Task: estimate the WC result for NbVO4 (space group Cmmm) (+2.25% uniaxial strain along [001], other dimensions held).
Answer: net spin moment 0.33 Bohr magnetons per atom

Q: What does GGA-PBE give for hexagonal TiMo2N3 (titanium molybdenum nitride) (space group P-6m2, #187)?
A: The N(E) within ~0.4 eV of EF is 0.444 states/eV per atom.

Task: estimate the GGA-PBEsol result for MgHfO3 (space group P4mm).
Answer: CBM effective mass 0.40 m₀

When unstrained TiO2 (P42/mnm) is measured, the highest zone-centre phonon is 828 cm⁻¹ (300 K, polarised Raman).
Q: What does GFN1-xTB (tight binding) give for alpha-PbO2-type TiO2 (under uniaxial strain of +1.6% in the [001] direction) (remark: without LO-TO splitting)?
A: The maximum zone-center phonon frequency (no LO-TO splitting) is 703 cm⁻¹.

Task: estimate the RPBE result for tetragonal intermetallic NbCo2Ti (space group P4/mmm, #123).
Answer: N(E) within ~0.2 eV of EF 0.731 states/eV per atom and average electron speed at the Fermi level 3.124 10⁵ m/s

Q: What does rev-vdW-DF2 give for orthorhombic ordered W0.25Mo0.75Te2 (space group Pmm2, #25) (under uniaxial strain of -1% in the [100] direction)?
A: The largest Te–ligand distance in the first coordination shell is 2.736 angstrom and the mean transverse strain ε_trans is 0.200 %.

Q: What does GFN1-xTB (tight binding) give for rhombohedral Ti3V2N5 (titanium vanadium nitride) (space group R-3m, #166) (under uniaxial strain of +1% in the [0001] direction)?
A: The E_strain is 0.947 meV per atom and the uniaxial stress (tension positive) is 2.438 GPa.

When SiC (P63mc) is measured, the hole mass is 1 m_e (4H, 300 K).
Q: What does GLLB-SC give for 4H-SiC?
A: The direction-averaged hole mass mh (harmonic mean) is 0.586 m₀.

Q: What does GGA-PBEsol give for InAlSb2 (space group I-42d) (+3% biaxial strain in the (001) plane, other dimensions held) (remark: doubtful: the gap is so narrow that the bands may be crossed or inverted)?
A: The calculated bandgap energy is 0.07 eV.

Q: What does AM05 give for HfTaSi (space group Pnma)?
A: The E_form is -0.77 eV/atom.

Q: What does B3PW91 give for cubic ordered Sn0.125Si0.375Ge0.5 (space group P-43m, #215) ((111) in-plane biaxial strain of -2.25%, no out-of-plane cell relaxation)?
A: The calculated bandgap energy is 1.27 eV.

Q: What does PW91 give for CdSe (space group Fm-3m) (+1.2% uniaxial strain along [111]) (remark: doubtful)?
A: The N(E) within ~0.2 eV of EF is 0.191 states/eV per atom.

Task: estimate the revPBE result for cubic intermetallic Ti2MnOs (space group Fm-3m, #225).
Answer: N(E) within ~0.2 eV of EF 0.652 states/eV per atom, average electron speed at the Fermi level 4.262 10⁵ m/s, spin polarisation near the Fermi level -34.47 % and largest local spin magnetic moment μ_spin 0.732 Bohr magnetons

Measurements on Ni (Fm-3m) find a bulk modulus of 177 GPa (298 K).
Task: estimate the GGA-PBE result for fcc Ni.
Answer: compression modulus 196 GPa

Task: estimate the DFT-LDA result for tetragonal Cd2ZnS2Se (space group I-4m2, #119) (biaxial ε∥ = +1%, (001) plane) (remark: without LO-TO splitting).
Answer: maximum zone-center phonon frequency (no LO-TO splitting) 304 cm⁻¹

As measured, CsPbI3 (Pnma) has a volume of 47.46 Å³/atom (295 K, diffraction).
Task: estimate the SevenNet-l3i5 (machine-learned potential) result for tetragonal CsPbI3 (cesium lead iodide) (space group I4/mcm, #140).
Answer: mean atomic volume 50.8 Å³ per atom

Task: estimate the GGA-PBE result for trigonal ordered In0.5Al0.5N (space group P3m1, #156) (biaxial ε∥ = +0.5%, (0001) plane) (remark: doubtful).
Answer: one-third of the trace of the high-frequency dielectric tensor 6.393 and n_avg (long-wavelength limit, mean over directions) 2.528

Q: What does HSE06@PBE give for tetragonal ordered Ba0.5Ca0.5ZrO3 (space group I-42m, #121)?
A: The calculated direct band gap is 5.584 eV.

Q: What does PW91 give for trigonal ordered Cd0.5Hg0.5Te0.875Se0.125 (space group P3m1, #156) (biaxial ε∥ = +1.6%, (10-10) plane) (remark: doubtful: so small a gap may close between the k-points)?
A: The calculated bandgap energy is 0.04 eV.

Task: estimate the PBE+D3(BJ) result for PdAs2 (space group I4/mmm) (+2.4% biaxial strain in the (001) plane) (remark: without LO-TO splitting).
Answer: maximum zone-center phonon frequency (no LO-TO splitting) 160 cm⁻¹

Task: estimate the revPBE result for monoclinic intermetallic Co2AgPd (space group P2/m, #10).
Answer: N(E) within ~0.2 eV of EF 1.116 states/eV per atom, average electron speed at the Fermi level 2.930 10⁵ m/s, spin polarisation near the Fermi level -73.07 % and largest local spin magnetic moment μ_spin 1.875 Bohr magnetons

Task: estimate the mBJ result for YAlTaNbO8 (space group P2) (on the lattice of YScTaNbO8).
Answer: direction-averaged hole mass mh (harmonic mean) 2.432 m₀

Task: estimate the PET-OMat-S (machine-learned potential) result for orthorhombic TiV2NbO8 (titanium vanadium niobium oxide) (space group Cmm2, #35) (+1.12% shear, axes [001] and [100]).
Answer: E_strain 0.348 meV per atom and shear stress 0.955 GPa

Task: estimate the PET-OMat-S (machine-learned potential) result for hexagonal W3Co3Ge2Si (space group P-62m, #189).
Answer: E_form -0.07 eV/atom

Task: estimate the GGA-PBE result for SrRuO3 (space group I4/mcm) (+1% uniaxial strain along [110]).
Answer: mean transverse strain ε_trans -0.247 %

Q: What does GFN1-xTB (tight binding) give for monoclinic ordered Ga0.5Al0.5As (space group Cm, #8) (under uniaxial strain of +0.8% in the [100] direction)?
A: The mean atomic volume is 22.9 Å³ per atom.

Task: estimate the PET-OMat-S (machine-learned potential) result for NaGe5 (space group P-421m).
Answer: E_form 0.03 eV/atom

Q: What does PBE0 give for Sc2YLuO6 (space group Pm)?
A: The calculated direct band gap is 5.714 eV.

Q: What does GGA-PBEsol give for monoclinic PtPdTe4 (platinum palladium telluride) (space group P2/m, #10) (biaxial ε∥ = +2%, (001) plane)?
A: The N(E) within ~0.2 eV of EF is 0.449 states/eV per atom, the E_strain is 6.554 meV per atom and the ⟨σ∥⟩ (tension positive) is 2.119 GPa.

Task: estimate the PET-OMat-S (machine-learned potential) result for rhombohedral ordered YSc0.5In0.5N2 (space group R3m, #160) (biaxial ε∥ = -4.5%, (0001) plane).
Answer: E_strain 68.83 meV per atom and ⟨σ∥⟩ (tension positive) -19.52 GPa

Q: What does GGA-PBEsol give for trigonal ordered W0.5Mo0.5N (space group P-3m1, #164)?
A: The N(E) within ~0.2 eV of EF is 0.453 states/eV per atom and the average electron speed at the Fermi level is 7.237 10⁵ m/s.

Measurements on unstrained AlP (F-43m) find a smallest direct gap of 3.62 eV (experimental value from Madelung's handbook).
Q: What does DFT-LDA give for zinc-blende AlP (biaxial ε∥ = -1%, (110) plane)?
A: The calculated direct band gap is 3.254 eV.